Simulation summary

compound	space group	system	measured	functional	remark	result
ordered Sn0.25Si0.5Ge0.25	Cm	-	-	vdW-DF3-opt2	-	energy of formation 0.09 eV/atom
1T-MoTe2	-	-	-	rVV10+SOC	-	density of states within about 0.2 eV of the Fermi level 0.468 states/eV per atom
IrSF	P3m1	at 4 gigapascals	-	HSE06+D3	-	lowest optical phonon at the zone centre (negative if imaginary) 274.1 cm⁻¹
K2Na2SiO4	C2/m	-	-	evGW0@r2SCAN	-	computed band gap 2.04 eV
Mo3NbN4	I4/mmm	-	-	r²SCAN	-	computed band gap 0.00 eV
EuLaZn3In	P3m1	-	-	HSE03	-	density of states within about 0.2 eV of the Fermi level 0.596 states/eV per atom; spin polarisation near the Fermi level -7.56 %; shear modulus (Hill average) 22.23 GPa; Young's modulus (Hill average) 56.32 GPa; elastic constant C11 89.39 GPa; elastic constant C12 25.08 GPa
Ni2AuIn	P4/mmm	-	-	vdW-DF3-opt2	-	volume 14.4 Å³/atom
ordered Ga0.8In0.2Sb	Imm2	-	-	LDA	-	energy of formation -0.10 eV/atom
TiAl3	Pmmm	-	TiAl3 (phase not stated): band gap 0 eV (metallic, no gap)	optB88-vdW	-	computed band gap 0.00 eV
Y2TiRh3	P4/mmm	constrained to the Sc2TiRh3 lattice	-	r2SCAN+SOC	-	density of states within about 0.2 eV of the Fermi level 0.660 states/eV per atom
Ga4Al3Sb4As3	R3m	-	-	MACE-MPA-0 (machine-learned potential)	-	lowest optical phonon at the zone centre (negative if imaginary) 26.91 cm⁻¹
BaPd	P63/mmc	-	-	r²SCAN	without LO-TO splitting	top optical phonon 156 cm-1
LuScB4	Pmmm	-	-	r²SCAN	-	density 6.876 g/cm³; mean distance to the nearest neighbour 2.071 Å; mean distance from Sc to its 12 nearest neighbours 2.568 Å; mean distance from Lu to its 12 nearest neighbours 2.589 Å
ZnMg3SeS3	Pmm2	-	-	HISS	-	computed band gap 4.07 eV
MgZnSi2P4	I-4	-	-	r²SCAN	-	lowest optical phonon at the zone centre (negative if imaginary) 113.9 cm⁻¹; mean lattice thermal conductivity at 300 K 19.25 W/(m K); lattice thermal conductivity across the c axis at 300 K 19.04 W/(m K); lattice thermal conductivity along the c axis at 300 K 19.67 W/(m K); mean lattice thermal conductivity at 300 K with a single isotope of each element 19.85 W/(m K)
BaCaZnP2	Cmc21	-	-	GGA-PBEsol	doubtful	static permittivity 18.8
MgTe	Fm-3m	-	MgTe (phase not stated): band gap 3.49 eV	r²SCAN	-	computed band gap 0.96 eV
Zr3CuAu5Al3	Imm2	-	-	PET-OMat-S (machine-learned potential)	-	bulk modulus 128 GPa
SiHF3	Cmc2_1	at 1.5 gigapascals	-	r2SCAN+D3(BJ)	-	volume 12.2 Å³/atom
CuScCl4	I-4	-	-	HSE	without LO-TO splitting	top optical phonon 372 cm-1
rhombohedral WS2	-	-	volume 17.74 Å³/atom (diffraction)	MACE-MPA-0+D3(BJ) (machine-learned potential)	-	volume 17.7 Å³/atom
AsPTe3	Cm	-	-	r2SCAN+D3(BJ)	-	mean distance from As to its 3 nearest neighbours 2.722 Å; mean distance from P to its 3 nearest neighbours 2.659 Å
P3S3O2	I4/mmm	-	-	rVV10	doubtful: differences from other cells or methods may come from unequal k-meshes, smearings or other settings; without LO-TO splitting	top optical phonon 534 cm-1
BaSrO4	Pmmn	2 + 2 superlattice	-	r²SCAN	-	energy of formation -2.02 eV/atom